crystal  space group  system  observed  functional  result
SnSi3O8  No. 42  at 2 GPa  -  WC  computed band gap 3.34 eV
SnSiC2  No. 186  -1.5% axial strain along [0001] at fixed cross-section  -  PBEsol  computed smallest direct gap 2.217 eV
SiO2  No. 227  +1% equibiaxial strain in (110)  unstrained SiO2 (P42/mnm): optical gap 8.75 eV (single crystal, 290 K, optical absorption threshold)  HSE06  computed smallest direct gap 7.019 eV
B4N3As  No. 187  -  -  HSE06@PBE  computed band gap 0.39 eV